Computed values

PdSe (P63/mmc) was studied in MACE-MPA-0 (machine-learned potential), where its E_f equals -0.26 eV atom⁻¹. half-Heusler ScNiSb (F-43m) was studied in WC, where its mean atomic volume equals 18.3 Å^3/atom. Within optB88-vdW, Bi₄Ti₃O₁₂ (C2/m) (at 4 GPa) is found to have a direction-averaged hole mass m_h (harmonic mean) of 1.592 m_e. zinc-blende InAs (F-43m) was studied in DFT (LDA), where its mean atomic volume equals 27.4 Å^3/atom. When it is measured, the volume is 27.79 Å³/atom (diffraction). SrFe₂HfO₆ (R3) (+2% biaxial strain in the (0001) plane) was studied in DFT-r2SCAN, where its strain along the (0001) plane normal equals -1.615 %. Within DFT-PBEsol, In3BN4 (Pm) is found to have a mean bond length between the In site and its 4 nearest neighbours of 2.136 Å. Mg2GeO2Se2 (Cm) (-4.5% uniaxial strain along [010]) was studied in DFT-PBEsol, where its maximum distance from Mg to its first-shell neighbors equals 2.113 Å and its avg. transverse strain ε_T equals 0.427 %. GaSn11 (Cm) was studied in PET-MAD-S 1.6 (machine-learned potential), where its mean atomic volume equals 26.7 Å^3/atom. InSn (P63/mmc) was studied in DFT-PBE, where its DOS within ~0.2 eV of E_F equals 0.494 states/eV per atom. Within DFT (LDA), BaAlSiH (P3m1) (-0.5% biaxial strain in the (0001) plane) is found to have a direction-averaged hole mass m_h (harmonic mean) of 0.548 m_e, an E_strain of 0.477 meV per atom and a half-trace of the in-plane stress tensor (compression negative) of -0.785 GPa. Within EAM (force field), FePtNi2 (P2/m) (+1.5% biaxial strain in the (010) plane) is found to have an E_strain of 1.902 meV per atom and a half-trace of the in-plane stress tensor (compression negative) of 1.619 GPa. InGaN2 (P3m1) (-3% biaxial strain in the (11-20) plane) was studied in revPBE+D3(BJ), where its average electron effective mass equals 0.07 m_e. Within DFT (LDA), KLaZr2O6 (I-42m) (at 4.5 GPa) is found to have a calculated minimum direct band gap of 3.928 eV. Within SevenNet-l3i5 (machine-learned potential), K2Na2OI2 (I4/mmm) (+3.6% shear strain between [100] and [001]) is found to have an E_strain of 0.725 meV per atom and a σ_shear of 0.208 GPa. Sr₄ZrTi₃O₁₂ (Pmmm) (-0.5% biaxial strain in the (010) plane) was studied in DFT-PBEsol, where its average electron effective mass equals 0.60 m_e. Within optB88-vdW, SrVSb2 (I4/mmm) (remark: not the ground state) is found to have a calculated band-gap energy of 0.00 eV.